Simulation summary

Within evGW0@r²SCAN, orthorhombic ordered BeCdSe<sub>0.5</sub>Te<sub>1.5</sub> (No. 42) is found to have a computed smallest direct gap of 2.485 eV.

half-Heusler NbIrGe ([111] axis strained uniaxially by -1.5%) was studied in rSCAN, where its computed smallest direct gap equals 1.375 eV.

Measurements on unstrained YTaO4 (C2/c) find a band gap of 5.0 eV (transmittance). Within HSE06, M'-type YTaO<sub>4</sub> (-1.5% (010) biaxial strain) is found to have a computed smallest direct gap of 6.124 eV.

Within r²SCAN+D3(BJ)+SOC, rhombohedral ordered In<sub>0.2</sub>Sc<sub>0.2</sub>Al<sub>0.6</sub>N (No. 160) (uniaxial strain ∥ [0001]: +2.4%, transverse dimensions constant) is found to have a computed smallest direct gap of 1.756 eV.

As measured, unstrained ZnSe (F-43m) has a band gap of 2.7 eV (bulk). Within HSE06, rhombohedral zinc selenide (ZnSe) (No. 160) (+1% (0001) biaxial strain) is found to have a computed smallest direct gap of 2.276 eV, an energy relative to the unstrained cell of 1.832 meV/atom and a mean in-plane stress, positive in tension of 1.248 GPa.

monoclinic copper silver gallium bromide (CuAgGa<sub>2</sub>Br<sub>8</sub>) (No. 5) (P = 6 GPa) was studied in LDA, where its computed smallest direct gap equals 1.613 eV.

Within GW (G0W0@r²SCAN), orthorhombic strontium cadmium oxide (Sr<sub>2</sub>CdO<sub>3</sub>) (No. 71) is found to have a computed smallest direct gap of 3.599 eV.

orthorhombic ordered Mg<sub>0.2</sub>Cd<sub>0.4</sub>Hg<sub>0.4</sub>Te (No. 44) was studied in PBEsol, where its computed smallest direct gap equals 0.292 eV.

Within PBEsol0, NaCl-type CaTe (-3.6% biaxial strain in (001), no Poisson relaxation) is found to have a computed smallest direct gap of 3.935 eV.

Within HSE06, monoclinic CuAlGaS<sub>3</sub>Br (No. 8) is found to have a computed smallest direct gap of 2.502 eV.

Within PBEsol0, monoclinic ordered NaGaSTe<sub>0.5</sub>Se<sub>0.5</sub> (No. 6) is found to have a computed smallest direct gap of 2.730 eV.

Experimentally, unstrained SiC (3C, F-43m) has a smallest direct gap of 6.0 eV (298 K). Within HSE06, tetragonal SiC (No. 136) (uniaxial strain ∥ [100]: -3%, transverse dimensions constant) is found to have a computed smallest direct gap of 3.572 eV.

Within vdW-DF-C09, rhombohedral zirconium sulfide (ZrS<sub>2</sub>) (No. 166) (P = 1.5 GPa) is found to have a computed smallest direct gap of 1.278 eV.

Experimentally, BP (F-43m) has a smallest direct gap of 4.25 eV (film, photo- and electroreflectance). Within GW (G0W0@r²SCAN), wurtzite BP (uniaxial strain ∥ [0001]: -3.6%, transverse dimensions constant) is found to have a computed smallest direct gap of 3.522 eV.

Experiment gives Al2O3 (R-3c) at ambient pressure a band gap of 8.8 eV. Within DD-r²SCANH, theta-Al<sub>2</sub>O<sub>3</sub> (P = 1.5 GPa) is found to have a computed smallest direct gap of 8.851 eV.

Measurements on Ga3P2Sb (alloy, F-43m) find a band gap of 1.7 eV (film, spectroscopic ellipsometry). Ga3P2Sb (I-4m2) (+0.8% biaxial strain in the (001) plane) was studied in HSE03, where its computed smallest direct gap equals 1.027 eV.

Within r²SCAN+D4, CdZn4SeTe4 (R3m) is found to have a computed smallest direct gap of 0.838 eV.

Within r²SCAN+rVV10, NiPdAg2O4 (P2/m) (-1% biaxial strain in the (001) plane) (remark: doubtful: the gap is so narrow that the bands may be crossed or inverted) is found to have a computed smallest direct gap of 0.439 eV.

Within mBEEF, orthorhombic ZnSiPSb (No. 24) is found to have a computed smallest direct gap of 0.959 eV.

In experiments on MgO2 (Pa-3), the optical gap is 4.41 eV (nanostructure, UV-Vis absorption). MgO2 (Pa-3) (-3% biaxial strain in the (001) plane, other dimensions held) was studied in evGW0@PBEsol, where its computed smallest direct gap equals 8.312 eV.

orthorhombic ordered Sn<sub>0.125</sub>Si<sub>0.875</sub> (No. 35) was studied in HSE06, where its computed smallest direct gap equals 0.774 eV.

Within HSE06, rhombohedral Ti<sub>2</sub>Ge<sub>5</sub>C<sub>7</sub> (No. 160) (+1.2% (0001) biaxial strain) is found to have a computed smallest direct gap of 2.376 eV.

Within r²SCAN50+SOC, monoclinic CdAlGaSe<sub>2</sub>Te<sub>2</sub> (No. 5) is found to have a computed smallest direct gap of 4.365 eV.

In the lab, CuGaO2 (Pna21) shows a band gap of 1.47 eV (powder, diffuse reflectance absorption edge). Within HSE06, delafossite CuGaO<sub>2</sub> is found to have a computed smallest direct gap of 3.798 eV.

Within WC, Cs4H2ClBr (P2/m) (at 6 GPa) is found to have a computed smallest direct gap of 2.721 eV.

cubic AgICl<sub>6</sub> (No. 225) was studied in SCAN0, where its computed smallest direct gap equals 2.651 eV.

Within HSE06, rhombohedral ordered AlP<sub>0.25</sub>As<sub>0.25</sub>Sb<sub>0.5</sub> (No. 160) is found to have a computed smallest direct gap of 1.212 eV.

In experiments on unstrained Si (Cmcm), the smallest direct gap is 1.39 eV (powder, optical absorption edge). open-framework Si (Si24) ([010] axis strained uniaxially by -1.6%) was studied in HSE06, where its computed smallest direct gap equals 1.017 eV, its energy relative to the unstrained cell equals 3.361 meV/atom and its uniaxial stress, positive in tension equals -3.111 GPa.

Within PBEsol, ZnB2O4 (Cccm) is found to have a computed smallest direct gap of 3.665 eV.

Within optB86b-vdW, half-Heusler YPdSb (-3.6% (001) biaxial strain) (remark: doubtful: the gap is so narrow that the bands may be crossed or inverted) is found to have a computed smallest direct gap of 0.903 eV.

Within vdW-DF, orthorhombic ordered AlAs<sub>0.2</sub>Sb<sub>0.8</sub> (No. 44) (using the Ga<sub>5</sub>AsSb<sub>4</sub> cell parameters) is found to have a computed smallest direct gap of 1.210 eV.

orthorhombic zinc zirconium oxide (Zn<sub>2</sub>ZrO<sub>4</sub>) (No. 55) was studied in M06, where its computed smallest direct gap equals 5.148 eV.